Simulation summary

- WMoS4 (space group P-6m2): PBEsol0 calculated Eg^dir 2.869 eV; vs observed: Mo0.5W0.5S2 (alloy, 2H, P63/mmc): smallest direct gap = 1.94 eV (80 K, reflectance spectroscopy)
- enargite-type Cu3PSe4, under biaxial strain of +0.5% in the (100) plane: HSEsol calculated Eg^dir 1.050 eV; vs observed: unstrained Cu3PSe4 (Pmn21): band gap = 1.35 eV (optical band gap)
- HgAg6Cl8 (space group Fm-3m): PBEsol calculated Eg^dir 0.755 eV
- Sb2STe2, 2D sheet, under an in-plane biaxial strain of -0.75%: HSE06 calculated Eg^dir 1.195 eV
- InGaSeTe (space group Cm), -1.5% biaxial strain in the (100) plane: PBE+D3(BJ) calculated Eg^dir 0.423 eV
- Pb3GeSSe2Te, 2D sheet, uniaxial strain εxx = -0.75%, x ∥ shortest lattice vector: HSEsol calculated Eg^dir 1.573 eV
- HfZrS2Se2 (space group P-3m1), +3% uniaxial strain along [1-100]: PBEsol (remark: doubtful: the gap is so narrow that the bands may be crossed or inverted) calculated Eg^dir 0.444 eV
- NaLaHf2O6 (space group Amm2), in the NaLaPb2O6 lattice: PBEsol calculated Eg^dir 4.043 eV
- CO2 (space group C2): PBEsol calculated Eg^dir 7.518 eV
- YAlO3 (space group R-3c), under biaxial strain of +3% in the (0001) plane: HSE06@PBE calculated Eg^dir 6.428 eV
- TiSnS4 (space group I-4), uniaxial strain ε = -1.5% along [001]: GW (G0W0 from PBE) calculated Eg^dir 2.503 eV
- Ga2AlSbAs2 (space group Pm): r2SCAN+rVV10 calculated Eg^dir 0.657 eV
- HfZr3O8 (space group Cmmm): HSE06@PBE calculated Eg^dir 5.618 eV
- Ga3AlN4 (space group P3m1), under biaxial strain of +0.5% in the (10-10) plane: GW (G0W0 from PBE) calculated Eg^dir 3.503 eV; vs observed: Ga3AlN4 (alloy, P63mc): band gap = 3.95 eV (film, 106 nm, 300 K, spectroscopic ellipsometry)
- Ge2In2O5 (space group P-3m1): GW (G0W0 from PBE) calculated Eg^dir 0.706 eV
- famatinite Ga3AlAs4, under biaxial strain of +1% in the (100) plane: HSE06@PBE calculated Eg^dir 1.425 eV; vs observed: Ga0.75Al0.25As (alloy, F-43m): band gap = 1.81 eV (film, 300 K, direct, reflectivity)